## Pa3Os2RhP3 (P3m1)
DFT (PBEsol) results
E_form: -1.01 eV per atom

## LiFeSe2 (Pna21)
HSE06 hybrid DFT results
largest local moment: 3.76 Bohr magnetons
magnetic polarization J: 0.00 T
energy advantage of parallel spin alignment over the best alternative arrangement: -320 meV per magnetic atom

## Hf3SbN (Cmcm)
r2SCAN meta-GGA results
calculated density: 12.78 g/cm³
formation energy ΔEcp relative to the most competing phases: 16 meV/atom
atomisation energy per atom: 6.40 eV per atom
total density of states (TDOS) at EF: 0.29 per eV per atom

## Y(OH)Se (P63mc)
r2SCAN+rVV10 results
computed minimum direct band gap: 3.14 eV

## ScFe6Co6 (C2/m)
r2SCAN meta-GGA results
E_form: -0.16 eV per atom

## PNH3Cl3 (P-1), no spin
r2SCAN+D4 results
E_form: -0.60 eV per atom

## Mn2TaAs2F3 (C2)
PBE0 results
computed bandgap: 2.21 eV

## (POCl3)(Cl2) (P21/m)
r2SCAN+D4 results
atomic volume: 28.8 Å3/atom

## MgZnTcO4 (Imm2)
r2SCAN meta-GGA results
atomic volume: 10.8 Å3/atom

## TlBaBr3 (Pnma)
HSE06 hybrid DFT results
computed minimum direct band gap: 4.73 eV

## YZrI6 (P-62m)
r2SCAN+rVV10 results
atomic volume: 40.8 Å3/atom

## Rb2BaPt2Te4 (Immm)
r2SCAN+rVV10 results
atomic volume: 33.0 Å3/atom

## cotunnite HfO2 (Pnma)
HSE06 hybrid DFT results
computed bandgap: 4.98 eV
measured: HfO2 (phase not stated): band gap = 5.55 eV

## AgBi3S5 (C2/m)
r2SCAN meta-GGA results
atomic volume: 25.0 Å3/atom
measured: volume = 24.46 Å³/atom (diffraction)

## CsRu2O5F (Imma)
r2SCAN meta-GGA results
E_form: -1.41 eV per atom

## BaZn(CO3)F2 (P63/m)
r2SCAN+rVV10 results
E_form: -2.62 eV per atom

## Ta6MnNi2 (I4/mcm)
r2SCAN meta-GGA results
total magnetic moment per atom: 0.00 Bohr magnetons per atom

## PdSeO4 (C2/c)
HSE06 hybrid DFT results
E_form: -0.54 eV per atom

## CoMnSe4 (P2/m)
r2SCAN meta-GGA results
calculated density: 5.97 g/cm³
formation energy ΔEcp relative to the most competing phases: 80 meV/atom
atomisation energy per atom: 3.44 eV per atom
total density of states (TDOS) at EF: 0.32 per eV per atom

## tetragonal CsAuI3 perovskite (I4/mmm)
HSE06 hybrid DFT results
computed minimum direct band gap: 0.80 eV
measured: band gap = 1.31 eV (mixed-valence double perovskite, direct)

## ThNi2B2 (C2/c), no spin
r2SCAN meta-GGA results
calculated density: 9.59 g/cm³
atomisation energy per atom: 6.05 eV per atom
total density of states (TDOS) at EF: 0.516 per eV per atom

## KFeO2 (C222)
r2SCAN+U results
calculated density: 3.06 g/cm³
formation energy ΔEcp relative to the most competing phases: 112 meV/atom

## stannite-type Cu2HgSnSe4
r2SCAN+rVV10 results
total magnetic moment per atom: 0.00 Bohr magnetons per atom

## CsAu3S2 (P-3m1), gap: HSE06, wavelength: 1550, thickness: 500
r2SCAN+rVV10 with independent particles and HSE06's gap results
polarization anisotropy of the absorption onset: 0.06 eV
α(1550 nm): 0.00 per μm
theoretical maximum solar cell efficiency for a film 500 nm thick: 8.1 %
ε∞ (IPA): 5.94

## MnNi3H (Pm-3m)
r2SCAN meta-GGA results
atomic volume: 9.4 Å3/atom

## CsSr2Cr2F11 (I4/mmm)
r2SCAN+U results
atomic volume: 15.8 Å3/atom

## Y3Ni2RuGa3 (P-62m)
r2SCAN meta-GGA results
bulk modulus B: 106 GPa

## CsBaBi (P4/nmm)
r2SCAN+rVV10 results
bulk modulus B: 13 GPa

## Sc3Mn2Co4Sb5 (P-4)
r2SCAN meta-GGA results
E_form: -0.47 eV per atom

## LiNd2WO6 (P21/c)
DFT (PBE) results
remark: 4f moments left out
largest local moment: 0.37 Bohr magnetons
magnetic polarization J: 0.09 T
abs((N_↑ − N_↓)/(N_↑ + N_↓)) at EF: 99 %
energy advantage of parallel spin alignment over the best alternative arrangement: 5 meV per magnetic atom

## Ir3Al2Si4 (C2/m)
r2SCAN meta-GGA results
E_form: -0.64 eV per atom

## U3Si2C2 (I4/mmm)
r2SCAN meta-GGA results
remark: the magnetic order is undecided
largest local moment: 2.17 Bohr magnetons
magnetic polarization J: 0.13 T
abs((N_↑ − N_↓)/(N_↑ + N_↓)) at EF: 78 %